Calculated properties

Formula & Symmetry & Case & observed & Functional & Remark & Result \\
\hline
SrClBr & #6 & neutral point defect V$_{\mathrm{Cl}}$ (4-fold site), cell size N$_{atoms}$ = 24 & - & WC & doubtful: a missing or small moment may come from starting with too little spin, or none & calculated widest gap near the Fermi level 3.911 eV; calculated gap between filled and empty levels 0.000 eV \\
SnGe$_2$SiSe$_8$ & #3 & - & - & GW (G0W0@r2SCAN) & - & calculated widest gap near the Fermi level 2.865 eV; calculated gap between filled and empty levels 2.865 eV \\
platinum pernitride & #205 & - & - & DD-r2SCANH & - & calculated widest gap near the Fermi level 1.938 eV; calculated gap between filled and empty levels 1.938 eV \\
ordered Ga$_{0.5}$Al$_{0.5}$Sb & #160 & neutral point defect Cu$_{\mathrm{i}}$, cell size N$_{atoms}$ = 32 & - & DFT-r2SCAN & - & calculated widest gap near the Fermi level 0.335 eV; calculated gap between filled and empty levels 0.000 eV \\
scandium oxyiodide & - & nanosheet & - & DFT-HSE06 & - & calculated widest gap near the Fermi level 3.121 eV; calculated gap between filled and empty levels 3.121 eV \\
HgZn2Se2Te & P3m1 & neutral Se-on-Hg antisite, 24-atom cell & - & N12 & - & calculated widest gap near the Fermi level 0.422 eV; calculated gap between filled and empty levels 0.422 eV \\
BaGa$_4$O$_7$ & #15 & neutral point defect V$_{\mathrm{O}}$ (site 2 of 4), cell size N$_{atoms}$ = 24 & - & DFT-HSE06 & - & calculated widest gap near the Fermi level 3.522 eV; calculated gap between filled and empty levels 3.522 eV \\
In$_3$Ga$_2$Al$_3$As$_8$ & #16 & - & - & DFT-HSE06 & - & calculated widest gap near the Fermi level 1.376 eV; calculated gap between filled and empty levels 1.376 eV \\
γ-silver sulfide iodide & - & point defect As$_{\mathrm{S}}$, 1-in-7 replacement & undoped Ag3SI (β, Pm-3m): optical gap = 1.11 eV (298 K, annealed, photoacoustic spectroscopy) & DFT-HSE06 & - & calculated widest gap near the Fermi level 0.959 eV; calculated gap between filled and empty levels 0.000 eV \\
Ca$_4$MgS$_5$ & #71 & - & - & DD-r2SCANH & - & calculated widest gap near the Fermi level 4.116 eV; calculated gap between filled and empty levels 4.116 eV \\
Mg$_2$Cd$_2$S$_3$Se & #65 & - & - & r2SCAN+D4 & - & calculated widest gap near the Fermi level 0.504 eV; calculated gap between filled and empty levels 0.504 eV \\
MgCd3S2Se2 & Fmm2 & Cl substituting for S, 1 in 8 & - & DFT-HSE06 & - & calculated widest gap near the Fermi level 2.054 eV; calculated gap between filled and empty levels 0.000 eV \\
HfSnSi2O8 & Cmmm & neutral O vacancy (next to 2 Si), 24-atom cell & - & DFT-HSE06 & - & calculated widest gap near the Fermi level 1.852 eV; calculated gap between filled and empty levels 1.229 eV \\
BeCd$_3$Zn$_2$Te$_6$ & #1 & neutral point defect V$_{\mathrm{Te}}$ (site 4 of 6), cell size N$_{atoms}$ = 24 & - & DFT-HSE06 & - & calculated widest gap near the Fermi level 1.812 eV; calculated gap between filled and empty levels 1.812 eV \\
CuHg2AlS4 & I-4 & Au substituting for Hg (site 2 of 2), 1 in 10 & - & B3PW91 & doubtful & calculated widest gap near the Fermi level 0.701 eV \\
Ga3N2P & Cm & Sb substituting for N (site 3 of 4), 1 in 12 & - & DFT-HSE06 & - & calculated widest gap near the Fermi level 0.748 eV; calculated gap between filled and empty levels 0.748 eV \\
Ga$_2$AlB$_5$N$_8$ & #6 & neutral point defect V$_{\mathrm{B}}$ (site 2 of 5), cell size N$_{atoms}$ = 32 & - & DFT-r2SCAN & - & calculated widest gap near the Fermi level 2.846 eV; calculated gap between filled and empty levels 0.225 eV \\
chalcopyrite copper aluminium diselenide & #122 & - & band gap = 2.7 eV (chalcopyrite, direct) & r2SCAN+SOC & - & calculated widest gap near the Fermi level 1.457 eV; calculated gap between filled and empty levels 1.457 eV \\
beta-GaS & P63/mmc & - & band gap = 2.59 eV (hexagonal, indirect) & DD-RSH-CAM & - & calculated widest gap near the Fermi level 2.730 eV; calculated gap between filled and empty levels 2.730 eV \\
chalcopyrite ZnSiAs2 & I-42d & - & band gap = 1.7 eV (chalcopyrite, 300 K, direct) & B3PW91 & - & calculated widest gap near the Fermi level 2.190 eV; calculated gap between filled and empty levels 2.190 eV \\
orthorhombic lanthanum gallate & - & point defect Al$_{\mathrm{Ga}}$, doped with 25% aluminum & undoped LaGaO3 (orthorhombic perovskite, Pnma): band gap = 4.4 eV & DFT-HSE06 & - & calculated widest gap near the Fermi level 5.788 eV; calculated gap between filled and empty levels 5.788 eV \\
Na$_2$ScAgCl$_6$ & #146 & neutral point defect Cl$_{\mathrm{i}}$, cell size N$_{atoms}$ = 30 & - & DD-r2SCANH & - & calculated widest gap near the Fermi level 3.638 eV; calculated gap between filled and empty levels 2.260 eV; net spin moment of the cell 1 μB; largest spin moment on one atom 0.376 μB \\
CuHfNS & #166 & - & - & BEEF-vdW & - & calculated widest gap near the Fermi level 1.032 eV; calculated gap between filled and empty levels 1.032 eV \\
LaSF & Pnma & O substituting for F, 1 in 8 & undoped LaSF (P4/nmm): optical gap = 2.8 eV (at an unstated temperature) & DSH & doubtful & calculated widest gap near the Fermi level 2.806 eV \\